In experiments on undoped ZnGeP2 (chalcopyrite, I-42d), the band gap is 2.2 eV (298 K). We ran DFT (PBEsol) on Nb at the Ge position in chalcopyrite zinc germanium phosphide in I-42d, no. 122 (1 in 8) and found that its calculated largest energy gap near the Fermi level is 0.369 eV and its calculated ε(lowest unoccupied) − ε(highest occupied) is 0.000 eV.

When Sb at the P position (site 1 of 4) in Ga3Al2NP4 in Cm, no. 8 (1 in 12) is calculated with hybrid DFT (HSE06), the calculated largest energy gap near the Fermi level is 1.413 eV and the calculated ε(lowest unoccupied) − ε(highest occupied) is 1.413 eV.

We ran r2SCAN+D4+SOC on In2Ga4AlAs7 in R3m, no. 160 and found that its calculated largest energy gap near the Fermi level is 0.214 eV and its calculated ε(lowest unoccupied) − ε(highest occupied) is 0.214 eV.

When a neutral Ge-on-Te antisite (site 2 of 7) in ScGeSb3Te7 in P3m1 (36-atom cell) is calculated with SCAN0 (remark: doubtful), the calculated largest energy gap near the Fermi level is 0.468 eV and the calculated ε(lowest unoccupied) − ε(highest occupied) is 0.468 eV.

When In7AlSb8 in Amm2, no. 38 is calculated with hybrid DFT (HSE06), the calculated largest energy gap near the Fermi level is 0.477 eV and the calculated ε(lowest unoccupied) − ε(highest occupied) is 0.477 eV.

We ran hybrid DFT (HSE06) on a neutral O self-interstitial in RbFeO6I in P312, no. 149 (27-atom cell) (remark: doubtful) and found that its calculated largest energy gap near the Fermi level is 2.452 eV, its calculated ε(lowest unoccupied) − ε(highest occupied) is 2.452 eV, its net μ_spin per cell is 4 μ_B and its largest atomic spin magnetic moment is 1.960 μ_B.

When Pb5SSe2Te2 in C2/m, no. 12 is calculated with HISS+SOC, the calculated largest energy gap near the Fermi level is 0.235 eV and the calculated ε(lowest unoccupied) − ε(highest occupied) is 0.235 eV.

We ran DFT (LDA) on a neutral Se vacancy (site 5 of 5) in Cs2PSe5 in P-1 (32-atom cell) and found that its calculated largest energy gap near the Fermi level is 1.259 eV and its calculated ε(lowest unoccupied) − ε(highest occupied) is 1.259 eV.

Measurements on undoped MnC2N2S2 (C2/m) find a band gap of 4.2 eV (powder, diffuse reflectance). We ran hybrid DFT (HSE06) on a neutral N-on-C antisite defect in MnC2N2S2 in P-1, no. 2 (28-atom cell) and found that its calculated largest energy gap near the Fermi level is 2.110 eV, its calculated ε(lowest unoccupied) − ε(highest occupied) is 2.110 eV, its net μ_spin per cell is 1 μ_B and its largest atomic spin magnetic moment is 3.985 μ_B.

When undoped RuGe (B20 cubic, P213) is measured, the band gap is 0.15 eV (ceramic, electrical resistivity). When Li at the Ru position in FeSi-type RuGe (12.5% Li) is calculated with hybrid DFT (HSE06), the calculated largest energy gap near the Fermi level is 0.258 eV and the calculated ε(lowest unoccupied) − ε(highest occupied) is 0.000 eV.

When a neutral S vacancy (3-fold site) in Tl2Cu2ZrS4 in C2/m, no. 12 (27-atom cell) is calculated with DFT (LDA), the calculated largest energy gap near the Fermi level is 0.373 eV and the calculated ε(lowest unoccupied) − ε(highest occupied) is 0.373 eV.

We ran DFT (PBEsol) on CsTlO2 in R-3m, no. 166 and found that its calculated largest energy gap near the Fermi level is 1.078 eV and its calculated ε(lowest unoccupied) − ε(highest occupied) is 1.078 eV.

When undoped SrHfO3 (cubic perovskite, Pm-3m) is measured, the band gap is 6.1 eV. When Ir substituting for Sr in tetragonal SrHfO3 in I4/mcm (1 in 6) is calculated with vdW-DF-C09, the calculated largest energy gap near the Fermi level is 1.127 eV and the calculated ε(lowest unoccupied) − ε(highest occupied) is 0.000 eV.

Experiment gives undoped MgSe (zinc blende, F-43m) a band gap of 4.05 eV (300 K). We ran WC on Bi at the Mg position in rock-salt magnesium selenide in Fm-3m, no. 225 (1 in 16) and found that its calculated largest energy gap near the Fermi level is 1.781 eV and its calculated ε(lowest unoccupied) − ε(highest occupied) is 0.000 eV.

When H substituting for F (2-fold site) in SrYF5 in C2/c (1 in 20) is calculated with hybrid DFT (HSE06), the calculated largest energy gap near the Fermi level is 6.928 eV and the calculated ε(lowest unoccupied) − ε(highest occupied) is 6.928 eV.

We ran hybrid DFT (HSE06) on YBiO2F2 in P-4m2, no. 115 and found that its calculated largest energy gap near the Fermi level is 3.229 eV and its calculated ε(lowest unoccupied) − ε(highest occupied) is 3.229 eV.

We ran DD-r2SCANH on a neutral Mn-on-Sr antisite defect in SrCaMnO4 in I4mm, no. 107 (28-atom cell) and found that its calculated largest energy gap near the Fermi level is 1.998 eV, its calculated ε(lowest unoccupied) − ε(highest occupied) is 1.998 eV, its net μ_spin per cell is 5 μ_B and its largest atomic spin magnetic moment is 4.322 μ_B.

When magnesium acetylide in P42/mnm, no. 136 is calculated with mBJ, the calculated largest energy gap near the Fermi level is 3.364 eV and the calculated ε(lowest unoccupied) − ε(highest occupied) is 3.364 eV.

We ran hybrid DFT (HSE06) on HfZrSn2S8 in C2/m, no. 12 and found that its calculated largest energy gap near the Fermi level is 1.197 eV and its calculated ε(lowest unoccupied) − ε(highest occupied) is 1.197 eV.

Experiment gives undoped GeO2 (amorphous) an optical gap of 5.63 eV. When P at the O position (site 2 of 3) in germanium dioxide in Ama2, no. 40 (1 in 24) is calculated with hybrid DFT (HSE06), the calculated largest energy gap near the Fermi level is 2.793 eV, the calculated ε(lowest unoccupied) − ε(highest occupied) is 2.793 eV, the net μ_spin per cell is 1 μ_B and the largest atomic spin magnetic moment is 0.495 μ_B.

When Co at the Ir position in IrTe6Br3 in R-3c, no. 167 (1 in 4) is calculated with hybrid DFT (HSE06), the calculated largest energy gap near the Fermi level is 1.650 eV and the calculated ε(lowest unoccupied) − ε(highest occupied) is 1.650 eV.

We ran hybrid DFT (HSE06) on CdZnO2 in P-4m2, no. 115 and found that its calculated largest energy gap near the Fermi level is 1.438 eV and its calculated ε(lowest unoccupied) − ε(highest occupied) is 1.438 eV.

We ran DFT (r2SCAN) on a sheet of HfSn2S3Se3 and found that its calculated largest energy gap near the Fermi level is 0.832 eV and its calculated ε(lowest unoccupied) − ε(highest occupied) is 0.832 eV.

When Sn at the Sc position in YScAl2N4 in P2/m, no. 10 (1 in 4) is calculated with SCAN, the calculated largest energy gap near the Fermi level is 1.371 eV and the calculated ε(lowest unoccupied) − ε(highest occupied) is 0.000 eV.